{"formula": "orthorhombic Sc2SeO5", "sg": "No. 39", "xc": "MACE-MPA-0+D3(BJ) (machine-learned potential)", "ΔH_f [eV/atom]": -2.7}
{"formula": "tetragonal ScPd6Sb", "sg": "No. 123", "xc": "SevenNet-l3i5 (machine-learned potential)", "G_VRH [GPa]": 41.66, "VRH-averaged elastic modulus E [GPa]": 114.8, "elastic stiffness constant C11 [GPa]": 236.9, "elastic stiffness constant C12 [GPa]": 97.85, "elastic stiffness constant C13 [GPa]": 132.3, "elastic stiffness constant C33 [GPa]": 204.2}
{"formula": "tetragonal Zr2Si", "sg": "No. 140", "case": "+0.75% uniaxial strain parallel to [001]", "xc": "r2SCAN meta-GGA", "mean lateral strain ε_lat [%]": -0.178}
{"formula": "L12 VPd3", "case": "+0.5% (001) biaxial strain", "xc": "DFT (PBEsol)", "electronic density of states near the Fermi level (within about 0.2 eV) [states/eV per atom]": 1.173, "degree of spin polarisation around E_F [%]": 88.43, "highest spin moment of any atom [μB]": 1.275, "strain energy per atom [meV atom⁻¹]": 0.544, "mean biaxial stress (tension positive) [GPa]": 1.382}
{"formula": "rhombohedral Rb2KAg3Sb2", "sg": "No. 166", "case": "-1% (10-10) biaxial strain", "xc": "r2SCAN meta-GGA", "m_e* [mₑ]": 0.35}
{"formula": "CaPb4Se5", "sg": "I4/m", "xc": "DFT (PBEsol)", "m_e* [mₑ]": 0.21}
{"formula": "rhombohedral KYCl2Br2", "sg": "No. 160", "xc": "r2SCAN meta-GGA", "density [g/cc]": 3.253, "nearest-neighbor distance averaged over all atoms [angstrom]": 2.868, "cell length a [angstrom]": 5.062, "lattice constant c [angstrom]": 24.75, "mean distance between the potassium site and the 8 closest atoms [angstrom]": 3.324}
{"formula": "Co6NiGe4", "sg": "P3m1", "xc": "SevenNet-0 (machine-learned potential)", "ΔH_f [eV/atom]": -0.2}
{"formula": "hexagonal CuCN2", "sg": "No. 194", "xc": "DFT (PBEsol)", "average volume per atom [Å^3/atom]": 10, "experiment": "CuCN2 (Cmcm): volume = 10.86 Å³/atom (diffraction)"}
{"formula": "RuCo5", "sg": "P-62m", "xc": "HSE12", "remark": "doubtful: the cell isn't fully relaxed", "calculated band gap E_g [eV]": 0.0}
{"formula": "cubic Rb2SiH6", "sg": "No. 225", "xc": "vdW-DF2", "m_e* [mₑ]": 0.44}
{"formula": "Nb3B4", "sg": "Immm", "case": "+2% biaxial strain in the (100) plane", "xc": "HSE12s", "remark": "doubtful: the k-mesh, or the interpolation on it, may be too coarse", "electronic density of states near the Fermi level (within about 0.2 eV) [states/eV per atom]": 0.269}
{"formula": "tetragonal Li3Mg", "sg": "No. 139", "xc": "r2SCAN meta-GGA", "density [g/cc]": 0.935, "nearest-neighbor distance averaged over all atoms [angstrom]": 3.022, "cell length a [angstrom]": 4.274, "lattice constant c [angstrom]": 8.779, "mean distance between the lithium site and the 12 closest atoms [angstrom]": 3.050}
{"formula": "orthorhombic ordered Mg0.5Cd0.5Se", "sg": "No. 38", "case": "-0.5% (100) biaxial strain", "xc": "PET-OMat-S (machine-learned potential)", "strain energy per atom [meV atom⁻¹]": 0.151, "mean biaxial stress (tension positive) [GPa]": -0.162}
{"formula": "orthorhombic Ni5PtCu10", "sg": "No. 65", "xc": "TM", "remark": "doubtful", "electronic density of states near the Fermi level (within about 0.4 eV) [states/eV per atom]": 1.054}
{"formula": "monoclinic Pd5Ag", "sg": "No. 12", "case": "+1% (001) biaxial strain", "xc": "EAM (force field)", "average volume per atom [Å^3/atom]": 15}
{"formula": "Re3Pt5", "sg": "Cmmm", "xc": "HSE06 hybrid DFT", "remark": "doubtful: it includes the strain energy of another functional's geometry", "ΔH_f [eV/atom]": 0.0}
{"formula": "tetragonal Ba2Zn7Ga", "sg": "No. 115", "xc": "PET-OMat-S (machine-learned potential)", "average volume per atom [Å^3/atom]": 23}
{"formula": "NbCr4Mo5", "sg": "P4/mmm", "xc": "DFT (PBEsol)", "electronic density of states near the Fermi level (within about 0.2 eV) [states/eV per atom]": 0.709}
{"formula": "tetragonal WCr2PtC", "sg": "No. 123", "xc": "WC", "remark": "doubtful: it includes the strain energy of another functional's geometry", "ΔH_f [eV/atom]": -0.1}
{"formula": "tetragonal K5CuO2Te", "sg": "No. 123", "xc": "r2SCAN meta-GGA", "G_VRH [GPa]": 11.54, "VRH-averaged elastic modulus E [GPa]": 30.06, "elastic stiffness constant C11 [GPa]": 46.64, "elastic stiffness constant C12 [GPa]": 9.60, "elastic stiffness constant C13 [GPa]": 16.42}
{"formula": "rhombohedral MnPdS2", "sg": "No. 166", "xc": "HSE06 hybrid DFT", "net magnetization [Bohr magnetons per atom]": 0.8}
{"formula": "NiTi", "sg": "P-3", "case": "+1% uniaxial strain along [0001]", "xc": "MS-PBEl", "electronic density of states near the Fermi level (within about 0.4 eV) [states/eV per atom]": 1.077}
{"formula": "VPt2S6", "sg": "P-3m1", "xc": "TM", "electronic density of states near the Fermi level (within about 0.2 eV) [states/eV per atom]": 0.281, "degree of spin polarisation around E_F [%]": 71.29, "highest spin moment of any atom [μB]": 1.238}
{"formula": "orthorhombic C5H5Br2N", "sg": "No. 29", "case": "under 4.5 GPa pressure", "xc": "HSE06+D3(BJ)", "calculated band gap E_g [eV]": 3.1}
{"formula": "W2Mo2S5Te3", "sg": "P3m1", "case": "-0.8% uniaxial strain along [11-20]", "xc": "rev-vdW-DF2", "strain energy per atom [meV atom⁻¹]": 0.808, "applied uniaxial stress (σ > 0 for tension) [GPa]": -1.501}
{"formula": "rhombohedral Lu6TaO12", "sg": "No. 148", "xc": "DFT (PBEsol)", "electronic density of states near the Fermi level (within about 0.4 eV) [states/eV per atom]": 0.492}
{"formula": "SrRh2SiGe", "sg": "I4mm", "xc": "DFT (PBEsol)", "calculated band gap E_g [eV]": 0.0}
{"formula": "tetragonal ordered Hf0.5Zr0.5PtPd2", "sg": "No. 123", "case": "-0.8% (110) biaxial strain", "xc": "MACE-MPA-0 (machine-learned potential)", "average volume per atom [Å^3/atom]": 16}
{"formula": "cubic Hf4Se", "sg": "No. 221", "xc": "r2SCAN meta-GGA", "ΔH_f [eV/atom]": 0.0}
{"formula": "hexagonal GaB2As3", "sg": "No. 186", "case": "using the AlB2As3 cell parameters", "xc": "r2SCAN meta-GGA", "nearest-neighbor distance averaged over all atoms [angstrom]": 2.147, "mean distance between the gallium site and the 4 closest atoms [angstrom]": 2.350}
{"formula": "orthorhombic MnCoB2", "sg": "No. 26", "xc": "HSE06 hybrid DFT", "remark": "doubtful: it relaxed to a cell whose proportions differ from the given one's by over 8%", "average volume per atom [Å^3/atom]": 9}